Calculated properties

HSE06 gives 10H-CSi (P3m1) a volume of 10.3 Å³ per atom. In experiments on it, the volume is 10.34 Å³/atom (diffraction).
r2SCAN predicts that Cu2Ge3Sr3 (Cmcm) has a volume of 24.5 Å³ per atom.
r²SCAN+rVV10 gives the (10-14) facet of magnesite (CMgO3) (R-3c) a surface energy of 0.78 J/m².
r2SCAN predicts that the (211) surface of ZnRh2O4 (Fd-3m) (remark: may be polar) has a surface energy of 1.90 J/m².